First-principles data

Experimentally, K (Im-3m) has a longitudinal speed of sound of 2.47 km/s (293 K). Experimentally, K (cubic, Im-3m) has a transverse speed of sound of 1.12 km/s (0 K). Experimentally, K (phase not stated) has a Debye temperature of 91 K (low temperature limit).
Task: estimate the GGA-PBEsol result for hcp K (P63/mmc).
Answer: longitudinal wave velocity of the polycrystalline aggregate 2.451 km s⁻¹, transverse acoustic velocity v$_T$ in polycrystalline form 1.210 km s⁻¹ and Debye temperature (elastic) 97.68 K

Task: estimate the LAK result for rhombohedral ordered In$_{0.5}$Sc$_{0.5}$N (R3m, #160).
Answer: calculated minimum direct band gap 2.053 eV

Q: What does GGA-PBEsol give for VWSi4 (Cmmm) (on the lattice of TaWSi4)?
A: The room-temperature resistivity is 16.8 μΩ cm.

Experimentally, LiF (Fm-3m) has a thermal conductivity of 14.2 W/(m K) (295 K, experimental value quoted from Sirdeshmukh's Alkali Halides handbook).
Q: What does GGA-PBEsol give for griceite (LiF) (remark: doubtful)?
A: The Tr(κ$_L$)/3 at 300 K is 13.19 W/m-K and the Tr(κ$_L$)/3 at 300 K with zero isotopic mass variance is 13.27 W/m-K.